DFT results

the (1 0 0) AlBAs₂ surface in #115 (16.4 Å thick film) was studied in DFT-LDA, where its electron affinity equals 4.66 eV.
A two-dimensional (2D) nanosheet of InSe₃ in #1 (2-layer) was studied in rVV10 (remark: doubtful), where its electron affinity equals 4.54 eV.
the (1 0 0) RaPo₃ surface in #127 (12.3 Å thick film) was studied in r2SCAN meta-GGA, where its electron affinity equals 3.95 eV.
Within GAM, the (1 0 0) KGeNO surface in #29 (14.4 Å thick film) is found to have an electron affinity of 2.17 eV.
Within HSE06 hybrid DFT, the (1 0 0) SrInN surface in #129 (3.8 Å thick film) (remark: doubtful: this k-mesh is coarse for a metal) is found to have an electron affinity of 1.80 eV.
Within HSE12, the (11-20) surface of CaAlSiH in P3m1 (8.2 Å film) is found to have an electron affinity of 3.31 eV.
Within PBEsol+D3(BJ), the (1 0 0) facet of AgCl (silver chloride) in #136 (3.5 Å thick film) is found to have an electron affinity of 3.75 eV. In experiments on AgCl (Fm-3m), the electron affinity is 3 eV.
the (112̄0) BeZn₄S₃Te₂ surface in #160 (3.9 Å thick film) was studied in r2SCAN meta-GGA, where its electron affinity equals 2.73 eV.
Within HSE06 hybrid DFT, the (1 0 1) BeCu₂I₄ surface in #121 (5.3 Å thick film) is found to have an electron affinity of 2.13 eV.
The (100) surface of Na2UO4 in Pbam (8.5 Å film) was studied in HISS+SOC, where its electron affinity equals 3.09 eV.
the (0 0 1) LaGaSe₂ surface in #63 (8.4 Å thick film) was studied in r2SCAN meta-GGA, where its electron affinity equals 3.82 eV.
Within HSE06 hybrid DFT, the (010) surface of Co2P2O7 in P21/c (9.7 Å film) (remark: not the ground state) is found to have an electron affinity of 3.18 eV.
A sheet of ZnS2C2O6F6 in R-3 (2 layers) was studied in r²SCAN+rVV10, where its electron affinity equals 1.47 eV.
the (1 0 0) SrCaCr₂O₈ surface in #119 (11.1 Å thick film) was studied in r2SCAN meta-GGA, where its electron affinity equals 4.88 eV.
Within MVS, a sheet of beta-As2Te3 in R-3m (1 layer) is found to have an electron affinity of 4.03 eV.
Within r2SCAN meta-GGA, the (1 0 0) Pb₃SeTe₂ surface in #59 (8.9 Å thick film) is found to have an electron affinity of 3.69 eV.
Within r2SCAN meta-GGA, the (0 1 0) Li₂CaBr₄ surface in #12 (8.5 Å thick film) is found to have an electron affinity of 1.99 eV.
Within HSE12, the (0 1 0) facet of Y₂Zr₂O₇ (yttrium zirconate) in #12 (4.7 Å thick film) is found to have an electron affinity of 1.43 eV.
Within r²SCAN+D3(BJ), a sheet of ThOPo in P4/nmm (2 layers) is found to have an electron affinity of 4.28 eV.
the (112̄0) RaAs₂O₆ surface in #162 (9.9 Å thick film) was studied in rMS-RPBEl, where its electron affinity equals 3.05 eV.
Within HISS, the (11-20) surface of Ta2RuNiSi2 in R3m (4.1 Å film) is found to have an electron affinity of 4.10 eV.
A two-dimensional (2D) nanosheet of Ge₂SSe in #26 (3-layer) was studied in rev-vdW-DF2 (remark: doubtful), where its electron affinity equals 3.98 eV.
The (0 0 1) facet of YS₂ (yttrium disulfide) in #14 (7.7 Å thick film) was studied in TM, where its electron affinity equals 4.17 eV.
The (010) surface of In2PAs in Cm (6.3 Å film) was studied in HSE12, where its electron affinity equals 4.27 eV.
Within r²SCAN+D3(BJ), a sheet of Sb2SSeTe in C2/m (2 layers) is found to have an electron affinity of 4.62 eV.
Within DFT-LDA, a two-dimensional (2D) nanosheet of Ta₂WMoO₁₁ in #160 (layer number N = 1) (remark: doubtful) is found to have an electron affinity of 6.37 eV.
A two-dimensional (2D) nanosheet of orthorhombic germanium monosulfide in #62 (4-layer) was studied in r²SCAN+rVV10, where its electron affinity equals 3.57 eV. When GeS (Pnma) is measured, the electron affinity is 4.11 eV (photoemission ionisation energy minus band gap).
the (0 1 0) MgCd₃HgTe₅ surface in #8 (6.9 Å thick film) was studied in r2SCAN meta-GGA, where its electron affinity equals 3.64 eV.
The (0 0 1) facet of baryte (barium sulfate) (7.1 Å thick film) was studied in GGA-PBEsol, where its electron affinity equals 1.39 eV.
Within DFT-LDA, the (0 1 0) BeZnS₂ surface in #26 (12.5 Å thick film) is found to have an electron affinity of 3.29 eV.
The (100) surface of Si2CGe in C2 (12.0 Å film) was studied in DFT-LDA, where its electron affinity equals 4.82 eV.
Within r2SCAN meta-GGA, the (101̄0) InSbTe₂ surface in #166 (7.7 Å thick film) is found to have an electron affinity of 4.11 eV.